Q: What does r2SCAN give for CdHg₄Te₆Zn (#8)?
A: The ΔE_f is -0.31 eV per atom.

Task: estimate the MS2 result for GeMg₄O₈Si (#156) ((0001) plane strained biaxially by +3%, remaining dimensions unchanged).
Answer: computed direct gap E_g,dir 3.859 eV

Task: estimate the rev-vdW-DF2 result for Ag₂NbO₆Ta (#146).
Answer: atomic volume 12.3 A^3/atom

Q: What does PBE+D3(BJ) give for B₃N₄Sc (#44)?
A: The atomic volume is 10.4 A^3/atom.

Task: estimate the PBEsol result for lithium magnesium germanate (Li₂MgGeO₄) (#12).
Answer: ΔE_f -2.21 eV per atom

Task: estimate the HSE06+D3(BJ) result for Al₂F₈KRb (#65).
Answer: computed E_gap 9.44 eV

Q: What does PBEsol give for FeO₂Se₂Ta (#65) (remark: not the ground state; doubtful)?
A: The electronic DOS in a window of about ±0.4 eV centered on the Fermi energy is 0.674 states/eV per atom.

Task: estimate the PBE result for Co₄Ge₈NiTi₉ (#71).
Answer: largest local spin magnetic moment μ_spin 0.000 Bohr magnetons

Task: estimate the HSE06@PBE result for CLi (#71) (+2% biaxial strain parallel to (001)).
Answer: computed E_gap 4.77 eV

Task: estimate the LDA result for CdZn4S5 (R3m).
Answer: electron band mass 0.15 mₑ

Task: estimate the PBE result for Ti3NbO8 (P2/m) (+3% biaxial strain in the (100) plane).
Answer: E_strained − E_unstrained 15.91 meV atom⁻¹ and mean in-plane normal stress in the tension-positive convention 8.008 GPa

Q: What does PBEsol give for NbO₆ScSr₂ (#38) ((010) plane strained biaxially by +3%, remaining dimensions unchanged)?
A: The mean nearest-neighbor separation is 2.099 angstrom, the minimum distance from O to its nearest neighbors is 1.893 angstrom and the d_max from O to its first coordination shell is 2.240 angstrom.

Task: estimate the GFN1-xTB (tight binding) result for ordered Sn₀.₅Si₄.₅C (#143) (+1% biaxial strain parallel to (0001)) (remark: doubtful).
Answer: electron band mass 0.53 mₑ

Task: estimate the PET-MAD-S 1.6 (machine-learned potential) result for yttrium monophosphide (YP) (#225).
Answer: atomic volume 23.0 A^3/atom
Experiment gives it a volume of 22.69 Å³/atom (diffraction).

Task: estimate the r2SCAN result for ordered Mg₀.₂Zn₀.₈O (#12) (-1.5% biaxial strain parallel to (001)).
Answer: lowest optical phonon frequency at Γ (imaginary shown as negative) 132.0 cm^-1, one-third of the trace of the high-frequency dielectric tensor 4.307 and long-wavelength index of refraction (isotropic average) 2.075

Task: estimate the r2SCAN result for CuF₈Na₄Pd (#2).
Answer: d_max from F to its first coordination shell 1.988 angstrom

Task: estimate the PBE result for titanium monoarsenide (TiAs) (#225).
Answer: electronic DOS in a window of about ±0.2 eV centered on the Fermi energy 0.756 states/eV per atom and average electron speed at the Fermi level 4.448 10⁵ m/s

Q: What does HSE03+SOC give for delafossite copper scandium oxide (#166)?
A: The computed direct gap E_g,dir is 3.412 eV.
Experiment gives CuScO2 (R-3m) an optical gap of 3.88 eV (3-layer polytype, powder, UV-vis absorption spectra).

Task: estimate the MACE-MPA-0 (machine-learned potential) result for C₂SiTi (#156).
Answer: atomic volume 11.8 A^3/atom

Task: estimate the PET-MAD-S 1.6 (machine-learned potential) result for rutile-type ZrO2 (P42/mnm) (on the lattice of SnO2).
Answer: lowest optical phonon frequency at Γ (imaginary shown as negative) -39.41 cm^-1

Task: estimate the PBEsol result for beta-YDS (#12) (+1.5% biaxial strain parallel to (001)).
Answer: lattice parameter along the a axis 6.961 angstrom, unit-cell edge length b 9.100 angstrom, unit-cell edge length c 4.662 angstrom, ρ_calc 3.981 g/cm^3, mean nearest-neighbor separation 1.749 angstrom and minimum distance from Si to its nearest neighbors 1.634 angstrom
Experimentally, Y2Si2O7 (C2/m) has a = 6.873, b = 8.97, c = 4.718 Å (298 K, on the paper's own axes). Experimentally, unstrained Y2Si2O7 (keiviite, monoclinic, thortveitite group, C2/m) has a density of 4.05 g/cm³.

Q: What does r2SCAN give for Nb₃O₈W (#65) (-1% biaxial strain parallel to (010))?
A: The lattice parameter along the a axis is 6.917 angstrom, the unit-cell edge length b is 7.044 angstrom, the unit-cell edge length c is 5.641 angstrom, the ρ_calc is 7.136 g/cm^3, the mean nearest-neighbor separation is 1.990 angstrom and the minimum distance from Nb to its nearest neighbors is 1.990 angstrom.

Task: estimate the LDA result for AlGaN₄Sc₂ (#160) (under 6 GPa pressure).
Answer: atomic volume 9.6 A^3/atom

Task: estimate the optB88-vdW result for Sn3Ge2C (P3m1).
Answer: atomic volume 24.6 A^3/atom